Calculated properties

Calculations on TlCuF₃ (space group I4/mcm) with DFT (r2SCAN) yield a calculated density of 7.50 g/cm3, a signed distance to the hull of all other phases (positive above) of -32 meV/atom and a cohesive energy of the solid of 3.63 eV atom⁻¹.

Calculations on the Ba₂CaCu₂Si₂ (001) surface (space group Immm) with r²SCAN+rVV10 yield a surface formation energy of 0.34 J m-2.

Experiment gives LiCoO2 (R-3m) a formation enthalpy of -679.6 kJ/mol (powder, 300 K). Calculations on spinel-like lithium cobaltate with DFT (r2SCAN) yield an enthalpy of formation of -1.75 eV atom⁻¹.

With DFT (r2SCAN), we obtain for Al₄Ge₃O₁₂ (space group P2₁2₁2) a calculated density of 4.65 g/cm3, a signed distance to the hull of all other phases (positive above) of 46 meV/atom and a cohesive energy of the solid of 5.73 eV atom⁻¹.

Calculations on Ga₂₄NbB₇N₃₂ (space group P1) with hybrid DFT (HSE06) (remark: the magnetic order is undecided) yield a largest site-resolved magnetic moment of 0.80 Bohr magnetons and a magnetisation μ_0M of 0.03 T.

Calculations on the Sr₈Hf₃Ge₅O₂₄ (211) surface (space group I4/mmm) with DFT (r2SCAN) yield a surface formation energy of 1.56 J m-2.

Calculations on TaCoNi₂ (space group I4/mmm) with DFT (r2SCAN) yield an incompressibility of 229 GPa.

Calculations on the Mg₁₃In₄Al₁₂ (211) surface (space group I4̄3m) with DFT (r2SCAN) yield a surface formation energy of 0.75 J m-2.

Calculations on the SmNiSb₂ (101) surface (space group P4/nmm) with RPBE (remark: on (101), nearest to Ni and Sm) yield a DFT-RPBE CO dissociation barrier starting from the gas-phase molecule of 0.75 eV, a DFT-RPBE CO dissociation barrier relative to the adsorbed molecule of 1.98 eV and a DFT-RPBE transition state energy for dissociative chemisorption of CO of 0.75 eV.

Calculations on ScVRu₂ (space group Fm3̄m) with DFT (r2SCAN) yield a calculated density of 8.48 g/cm3, a signed distance to the hull of all other phases (positive above) of 21 meV/atom, a cohesive energy of the solid of 5.82 eV atom⁻¹ and a density of states at the Fermi energy of 0.19 per eV per atom.

Calculations on Pd₂Al (space group I4/mmm) with DFT (r2SCAN) yield an enthalpy of formation of -0.80 eV atom⁻¹.

With r²SCAN+rVV10, we obtain for Sr₂AlO₃Cl (space group P4/nmm) an enthalpy of formation of -3.22 eV atom⁻¹.

With DFT (r2SCAN), we obtain for the Zr₃Si₂ (111) surface (space group P4/mbm) a surface formation energy of 2.06 J m-2.

Calculations on the (01-12) surface of AgAlF6 (space group R-3) (atoms: as cut) with DFT (r2SCAN) yield a semilocal ionization energy of 10.22 eV and an EA (semi-local DFT) of 8.86 eV.

Calculations on MgFeGe2 (space group Pbam) with DFT (r2SCAN) yield a cell volume per atom of 15.7 A^3/atom.

Calculations on Bi₁₂In₁₉RhO₄₈ (space group R3̄) with r²SCANh yield a cell volume per atom of 14.6 A^3/atom.

With DFT (r2SCAN), we obtain for PbZr₂N₂ (space group P4/nmm) a calculated density of 8.62 g/cm3, a cohesive energy of the solid of 6.15 eV atom⁻¹ and a density of states at the Fermi energy of 0.344 per eV per atom.

Calculations on LiVO2(OH)2 (space group P1) with hybrid DFT (HSE06) yield a calculated lowest direct bandgap of 5.15 eV.

Calculations on RbKAgSeCl (space group P4/nmm) with r²SCAN+rVV10 yield a magnetic moment of 0.00 Bohr magnetons per atom.

Calculations on GeSi₂O₆ (space group C2/c) with hybrid DFT (HSE06) yield a calculated lowest direct bandgap of 6.79 eV.

With DFT (r2SCAN), we obtain for Co₂GaGe₂ (space group P3̄m1) an enthalpy of formation of -0.07 eV atom⁻¹.

Calculations on MgZnSiO₄ (space group I2₁2₁2₁) with hybrid DFT (HSE06) yield a calculated E_g of 5.38 eV.

Calculations on Zn₃BeS₄ (space group R3m) with DD-r²SCANH with spin-orbit coupling yield an offset of the lowest direct gap above the band gap computed with DD-r²SCANH of 0.00 eV.

With r²SCANh, we obtain for zinc monouranate (ZnUO₄) (space group Cmmm) a cell volume per atom of 12.4 A^3/atom.